With BLYP, we obtain for Ag₃CuNi₂Sn₂ (P4̄m2) ((001)-plane biaxial strain: -0.8%) (remark: doubtful: it relaxed to a cell whose proportions differ from the given one's by over 8%) a mean density of states in a window of roughly ±0.2 eV centred on EF of 0.540 states/eV per atom, a strain energy of 0.409 meV atom⁻¹ and an average in-plane normal stress (+ tensile, − compressive) of -0.223 GPa.
Calculations on HfZrGe₂O₈ (I4̄m2) with r2SCAN+rVV10 yield an electron effective mass m* of 0.51 m₀.
Calculations on rhombohedral Sb (R-3m) (-2.25% biaxial strain in the (10-10) plane, other dimensions held) with DFT (PBEsol) (remark: doubtful) yield a strain energy of 10.90 meV atom⁻¹.
Calculations on Co2AgPd (P-6m2) (-0.8% uniaxial strain along [1-100]) with EAM (force field) yield a strain energy of 0.422 meV atom⁻¹ and a uniaxial stress σ (positive in tension) of -1.229 GPa.
With AM05, we obtain for half-Heusler MgPtSb (remark: without LO-TO splitting) a highest optical phonon frequency at Γ of 242 cm^-1.
Calculations on stannite-type Cu₂ZnGeTe₄ ((001)-plane biaxial strain: +2.4%) with DFT-LDA yield an a of 6.056 Å, a c-axis lattice parameter of 11.37 Å, a density of 6.177 g/cm^3, an average nearest-neighbor distance ⟨dNN⟩ of 2.541 Å, a d_min(Cu–first shell) of 2.510 Å and a largest Cu–ligand distance in the first coordination shell of 2.510 Å. Experiment gives unstrained Cu2ZnGeTe4 (stannite, I-42m) a density of 6.067 g/cm³ (300 K, X-ray). Experiment gives unstrained Cu2ZnGeTe4 (I-42m) a = 5.999, c = 11.918 Å (powder X-ray diffraction).
With DFT (PBEsol), we obtain for Na5Cl3Br2 (Immm) a density of 2.689 g/cm^3, an average nearest-neighbor distance ⟨dNN⟩ of 2.820 Å, an a of 4.041 Å, a lattice constant b of 5.743 Å, a c-axis lattice parameter of 20.28 Å and an average nearest-neighbor distance at the 6-coordinate Na site of 2.866 Å.
With DFT (r2SCAN), we obtain for calcite-type GaBO₃ (R3̄c) a density of 4.955 g/cm^3, an average nearest-neighbor distance ⟨dNN⟩ of 1.502 Å, an a of 4.582 Å, a c-axis lattice parameter of 14.21 Å and an average nearest-neighbor distance at the 6-coordinate Ga site of 1.996 Å. Measurements on it find a = 4.566, c = 14.176 Å (100 K, diffraction).
Calculations on WMo₃S₄Te₄ (Pm) ((001)-plane biaxial strain: +1%) with r2SCAN+D3(BJ) yield a mean density of states in a window of roughly ±0.4 eV centred on EF of 0.304 states/eV per atom, a strain energy of 2.643 meV atom⁻¹ and an average in-plane normal stress (+ tensile, − compressive) of 1.877 GPa.
With DFT (PBEsol), we obtain for In₅AlSb₄As₂ (Cm) (remark: doubtful) a Debye temperature (elastic) of 202.8 K.
Calculations on an isolated sheet of VZrS₂Se₂ with DFT-LDA yield an electron work function of 5.77 eV.
With DFT (PBEsol), we obtain for SrScC4 (C2/m) an E_f of -0.01 eV per atom.